Calculated properties

| compound | space group | case | theory | remark | result | experiment |
|---|---|---|---|---|---|---|
| NaCrO2 | C2/m | -3% biaxial strain in the (001) plane | LDA | - | largest local spin magnetic moment μ_spin 2.799 μB | - |
| Ga5Al2SbAs6 | R3m | at 8 GPa | MACE-MPA-0 (machine-learned potential) | - | V/N 22.2 A^3/atom | - |
| PdBi | P63/mmc | - | CHGNet 0.3.0 (machine-learned potential) | - | frequency of the lowest Γ-point optical mode (negative values denote imaginary frequencies) 26.18 cm⁻¹ | - |
| PbSi2N4 | I-42d | - | MACE-MPA-0 (machine-learned potential) | without LO-TO splitting | top zone-centre optical mode 721 cm⁻¹ | - |
| ordered Cd0.5Hg0.5Se0.5Te0.5 | R3m | biaxially strained by +2% in the (0001) plane | HSE06+D3(BJ) | - | calculated E_g 0.31 eV | - |
| ZnCoNiO4 | Imma | - | PBE | - | formation energy per atom -1.09 eV/atom | - |
| GaScO3 | R-3c | - | WC | - | frequency of the lowest Γ-point optical mode (negative values denote imaginary frequencies) -116.4 cm⁻¹ | - |
| BiSb5Te9 | - | sheet, +0.5% uniaxial strain along a shortest lattice vector | HSE06@PBE | - | E_vac − E_VBM 5.27 eV | - |
| cubic tungstic oxide | - | - | BLYP+U | - | V/N 14.4 A^3/atom | WO3 (P21/c): volume 13.24 Å³/atom (diffraction) |
| scheelite SrWO4 | I41/a | - | PET-OMAD-S (machine-learned potential) | - | V/N 14.4 A^3/atom | - |
| PdAuPb4 | I422 | -2.4% biaxial strain in the (001) plane | EAM (force field) | doubtful: it relaxed to a cell whose proportions differ from the given one's by over 8% | V/N 25.3 A^3/atom | - |
| NiCu2Zn | P4/mmm | - | PBE | - | density of states within about 0.2 eV of the Fermi energy 0.289 states/eV per atom; average v_F 6.238 10⁵ m/s | - |
| NaAuRe2O8 | I-4 | - | PET-MAD-S 1.6 (machine-learned potential) | - | V/N 14.1 A^3/atom | - |
| cubic caesium calcium bromide | - | at 3 GPa | PBE | - | V/N 34.2 A^3/atom | - |
| α-yttrium | - | ε_[11-20] = -0.75%, uniaxial | PBEsol | - | V/N 31.2 A^3/atom | unstrained Y (P63/mmc): volume 33.18 Å³/atom (diffraction) |
| MnCo4Ni3 | P-4m2 | ε_[001] = +2%, uniaxial | PBE | - | average Poisson strain -0.694 % | - |
| ReVS2Se2 | P-6m2 | - | revPBE | - | density of states within about 0.2 eV of the Fermi energy 0.539 states/eV per atom; spin polarization ratio near the Fermi energy -19.40 %; largest local spin magnetic moment μ_spin 0.939 μB | - |
| MnFeNi6 | P4/mmm | biaxially strained by -2.4% in the (001) plane | PBEsol | - | out-of-plane strain ε_⊥ for the (001) orientation 2.590 % | - |
| K4CuP2 | R-3m | - | PBEsol | - | density of states within about 0.2 eV of the Fermi energy 0.553 states/eV per atom; spin polarization ratio near the Fermi energy -47.13 %; largest local spin magnetic moment μ_spin 0.154 μB | - |
| HfTiO4 | Pc | +0.75% uniaxial strain along [001] | PBEsol | doubtful | electron effective mass 2.79 m₀ | - |
| ordered Cd0.5Zn0.5Br2 | - | 2D sheet, cell parameters taken from CdZnCl4 | PBE+U | - | E_vac − E_CBM 3.17 eV | - |
| PbSnS2 | Imma | - | PBEsol | - | energy difference ΔE with respect to the R-3m ordered configuration 1.450 meV atom⁻¹ | - |
| TaNb5AsP5 | Cm | - | AM05 | doubtful: it includes the strain energy of another functional's geometry | formation energy per atom -1.03 eV/atom | - |
| PbFI | - | 2D sheet, in-plane strain: +1.5%, biaxial | HSE06 | - | calculated E_g 3.20 eV | - |
| anatase titania | I41/amd | - | PBE | without LO-TO splitting | top zone-centre optical mode 601 cm⁻¹ | highest zone-centre phonon 639 cm⁻¹ (anatase, powder, Raman) |
| In3B5N8 | C2 | - | PBE | - | mean distance between the In site and its first-shell neighbors 2.129 Å | - |
| MnTiO2Br2 | Pmm2 | - | vdW-DF | doubtful: so small a gap may close between the k-points | calculated E_g 0.03 eV | - |
| ZnNSe3 | C2/m | at 1.5 GPa | PBE+D3(BJ) | - | maximum first-shell bond length around zinc 2.624 Å; volumetric strain -3.667 % | - |
| In5AlP6 | P-4m2 | at 1.5 GPa | GFN1-xTB (tight binding) | - | V/N 25.1 A^3/atom | - |
| NaLaHf2O6 | Amm2 | relaxed from orthorhombic Amm2 | PBE | - | calculated E_g 3.72 eV | - |
| PbTi2SnSe6 | P4/mmm | - | rSCAN | doubtful: it includes the strain energy of another functional's geometry | formation energy per atom -0.63 eV/atom | - |
| B3PSb2 | P3m1 | biaxially strained by +2% in the (0001) plane | GW (G0W0@PBE) | - | calculated direct gap E_g,dir 1.152 eV | - |